DFT results

compound & space group & system & method & volume [Å³/atom] & experiment \\
\hline
HfZrSi$_{2}$ & #11 & - & DFT (PBE) & 17.5 & - \\
PbSrHfSnO$_{6}$ & #123 & - & DFT (PBE) & 14.2 & - \\
ZrTi5N6 & C2/m & +1% uniaxial strain along [100] & DFT (PBEsol) & 9.8 & - \\
β-brass (CuZn) & Pm-3m & - & DFT (PBE) & 13.0 & volume = 12.77 Å³/atom (diffraction) \\
Hg$_{2}$CdSeTe$_{2}$ & #119 & - & DFT (PBE) & 34.7 & - \\
NaCl-type gallium(III) nitride & - & (001) plane strained biaxially by -3% & GFN1-xTB (tight binding) & 10.6 & unstrained GaN (P63mc): volume = 11.52 Å³/atom (diffraction) \\
low quartz (silicon dioxide) & - & - & BKS (force field) & 12.7 & volume = 13.03 Å³/atom (diffraction) \\
A15 Nb$_{3}$Si & #223 & under 8 GPa pressure & PET-OMAD-S (machine-learned potential) & 15.5 & Nb3Si (Pm-3m) at ambient pressure: volume = 18.79 Å³/atom (diffraction) \\
CoNi$_{3}$Si$_{4}$ & #6 & - & SevenNet-l3i5 (machine-learned potential) & 12.1 & - \\
PtNiGa2 & P4/mmm & +2.4% biaxial strain in the (001) plane & MACE-MPA-0 (machine-learned potential) & 14.2 & - \\
Sc2GaN3 & Cm & - & DFT (PBE) & 13.0 & - \\
lanthanum lutetium oxide & #12 & uniaxial [100] strain of -1% & DFT (PBEsol) & 14.4 & - \\